First-principles data

formula & space group & case & method & remark & result & experiment \\
\hline
brookite TiO$_2$ & Pbca & under uniaxial strain of +3% in the [010] direction & PBE & - & hole mass (harmonic mean over directions) 1.474 m_e; energy relative to the unstrained cell 5.384 meV/atom; uniaxial stress, positive in tension 5.540 GPa & unstrained TiO2 (anatase, I41/amd): hole mass = 0.8 m_e (298 K) \\
rhombohedral Al$_7$CCl$_{12}$ & R$\bar{3}$ & under 8 GPa & PET-OMAD-S (machine-learned potential) & - & volume 17.1 Å³/atom & - \\
rhombohedral PbSi$_3$C$_3$Sn & R3m & - & PBE & doubtful: it includes the strain energy of another functional's geometry & energy of formation 0.01 eV/atom & - \\
triclinic LuAgNb$_4$O$_{12}$ & P$\bar{1}$ & - & vdW-DF-C09 & - & calculated smallest direct gap 2.373 eV & - \\
L12 Ni$_3$Mn & Pm$\bar{3}$m & - & MS2 & - & density of states within about 0.2 eV of the Fermi level 0.496 states/eV per atom; mean Fermi velocity 3.923 10⁵ m/s; spin polarisation near the Fermi level 27.77 %; largest spin moment on one atom 3.336 μB & ordered moment = 3.18 μB (Cu3Au type, ordered, for Mn, 298 K, neutron diffraction) \\
β-FeB & - & (001)-plane biaxial strain: +1% & PBE & - & net moment 0.59 μB/atom & FeB (Pnma): net moment = 0.55 μB/atom (from magnetic isotherms, on a polycrystal) \\
orthorhombic Sc$_4$InN$_5$ & Immm & - & r²SCAN & - & hole mass (harmonic mean over directions) 0.482 m_e & - \\
CaC2-type BaO$_2$ & - & (110)-plane biaxial strain: -2% & HSE06@PBE & - & calculated band gap 3.91 eV & - \\
rhombohedral InScZnO$_4$ & R3m & (11$\bar{2}$0)-plane biaxial strain: +0.8% & PBE & - & hole mass (harmonic mean over directions) 1.839 m_e & - \\
HfVO4 & Pc & - & PET-OMat-S (machine-learned potential) & - & bulk modulus 202 GPa & - \\
monoclinic BaNi$_2$As$_2$ & C2/m & (001)-plane biaxial strain: +0.8% & PBEsol & - & density of states within about 0.2 eV of the Fermi level 0.703 states/eV per atom; energy relative to the unstrained cell 1.042 meV/atom; mean in-plane stress, positive in tension 1.071 GPa & - \\
SnPb & Fm-3m & on the lattice of SnSb & PBE & - & density of states within about 0.2 eV of the Fermi level 0.548 states/eV per atom; elastic constant C11 130.2 GPa; elastic constant C12 21.06 GPa; elastic constant C44 -0.32 GPa & - \\
orthorhombic V$_2$WMoTe$_8$ & Pmm2 & (010)-plane biaxial strain: -0.75% & rev-vdW-DF2 & - & longest distance from Te to its first shell of neighbours 2.744 Å; strain normal to the (010) plane 0.482 % & - \\
MnFe2Ni3 & C2/m & - & PBEsol & - & energy of formation 0.06 eV/atom & - \\
tetragonal SrAg$_2$Si$_2$ & I4/mmm & (001)-plane biaxial strain: -2% & PBEsol & - & volume 19.1 Å³/atom & unstrained SrAg2Si2 (I4/mmm): volume = 20.11 Å³/atom (diffraction) \\
tetragonal SrZrPd$_4$Ga$_4$ & P4mm & (001)-plane biaxial strain: -1.5% & PBE & - & strain normal to the (001) plane 2.133 % & - \\